When InNbS2 in P-6m2 is calculated with r2SCAN+rVV10, the elastic shear modulus is 35 GPa and the Young's modulus E is 88 GPa. When the (11-3) surface plane of Au2 Y5 in C2/c is calculated with r²SCAN, the electron work function is 3.21 eV. We ran r2SCAN+rVV10 on Ga4AsP3 in Amm2 and found that its bulk elastic modulus is 86 GPa. We ran at 0 K, r2SCAN on LiZnPO4 in Pna21 and found that its maximum rij^S is 1.04 pm/V, its maximum clamped n³r/ε (ε along the applied field) is 0.85 pm/V and its clamped n³r along the optimal direction is 4.36 pm/V. We ran HSE06 on zinc manganite in I41/amd and found that its computed smallest direct band-gap energy Eg,dir is 3.18 eV, its ρ is 5.25 g/cm³ and its energy above the lowest-energy combination of other phases is -23 meV atom⁻¹. As measured, it has a band gap of 1.7 eV (spinel, p-type) and a density of 5.18 g/cm³ (hetaerolite, tetragonal, specific gravity of mineral). We ran HSE06 on Ag2 Al1 B1 S4 in I-4 and found that its computed band gap Eg is 3.24 eV. When In5 P3 S3 in Pmm2 is calculated with HSE06, the computed smallest direct band-gap energy Eg,dir is 1.72 eV, the computed E_gap with SO coupling is 1.72 eV, the ρ is 4.29 g/cm³ and the energy above the lowest-energy combination of other phases is 20 meV atom⁻¹. We ran r2SCAN+rVV10, harmonic on Tb5 Te7 in C2/m and found that its ω_min at cell-doubling q-points (r2SCAN, negative if imaginary) is 21 cm-1, its r2SCAN wavenumber of the highest optical mode at Γ excluding the non-analytical term is 167 cm-1, its r2SCAN frequency of the lowest optical mode at Γ (negative values denote imaginary frequencies) is 28 cm-1, its mean phonon wavenumber at the r²SCAN level is 99 cm-1, its zero-point energy EZP from r2SCAN phonons is 18.3 meV atom⁻¹ and its upper-to-lower edge frequency ratio of the lowest phonon band gap (r2SCAN, 1 if no gap) is 1. We ran PBEsol on Cu1 Nd3 Si3 in Imm2 and found that its elastic shear modulus is 46 GPa and its Young's modulus E is 117 GPa. When Y5Mg4Ru4 in I4/m is calculated with r²SCAN, the ρ is 5.67 g/cm³, the energy above the lowest-energy combination of other phases is 45 meV atom⁻¹, the cohesive energy is 4.26 eV atom⁻¹ and the total DOS at the Fermi energy is 0.40 per eV per atom. We ran HSE06 on CsGaS2-mC16 and found that its atomic volume is 32.5 A^3/atom. As measured, it has a volume of 30.83 Å³/atom (diffraction). We ran Boltzmann equation in r2SCAN on Al2 N4 Sr3 in Pnna and found that its relative coherence contribution to the lattice thermal conductivity at room temperature (BTE, r2SCAN) is 14.90 %, its anisotropy factor κ_lat(max)/κ_lat(min) at room temperature from the BTE with the r2SCAN meta-GGA is 2.22, its 300 K lattice thermal conductivity (LTC) in the lowest-κ direction from r2SCAN Boltzmann transport calculations is 2.63 W m⁻¹ K⁻¹, its r2SCAN BTE mode-averaged phonon linewidth normalized by frequency at room temperature is 1.80 %, its directionally averaged lattice thermal conductivity κL at room temperature from the r2SCAN phonon BTE is 3.74 W m⁻¹ K⁻¹ and its direction-averaged κL (r2SCAN, 300 K, 20 nm grains) is 2.31 W m⁻¹ K⁻¹.